DFT results

## alpha-WB (I41/amd)
SevenNet-0 (machine-learned potential) results
volume per atom: 10.6 Å³/atom
lab value: volume = 10.27 Å³/atom (diffraction)

## altaite (lead telluride)
PBE results
volume per atom: 35.4 Å³/atom
lab value: volume = 33.73 Å³/atom (diffraction)

## tetragonal O4TiW (No. 119)
PBEsol results
volume per atom: 10.8 Å³/atom

## MgCd2Zn2Te5 (R3m)
PET-OMat-S+D3(BJ) (machine-learned potential) results
volume per atom: 31.7 Å³/atom

## monoclinic InSe (C2/m)
PET-OMat-S+D3(BJ) (machine-learned potential) results
volume per atom: 25.3 Å³/atom

## rhombohedral yttrium cobaltite (YCoO3) (No. 167)
MACE-MPA-0+D3(BJ) (machine-learned potential) results
volume per atom: 10.7 Å³/atom

## Sb3Al2GaP2As4 (Cm)
PBEsol results
volume per atom: 23.6 Å³/atom

## orthorhombic Mo2Se8WZr (No. 25)
rev-vdW-DF2 results
volume per atom: 21.4 Å³/atom

## CsCl-type AlPd
PBEsol results
volume per atom: 14.1 Å³/atom

## tetragonal Cl8PdPtRb4 (No. 139)
PBEsol results
volume per atom: 31.6 Å³/atom

## W2Te3S (Cm)
r2SCAN+rVV10 results
volume per atom: 24.5 Å³/atom

## tetragonal cadmium diarsenide (CdAs2) (No. 98)
PBEsol results
volume per atom: 24.7 Å³/atom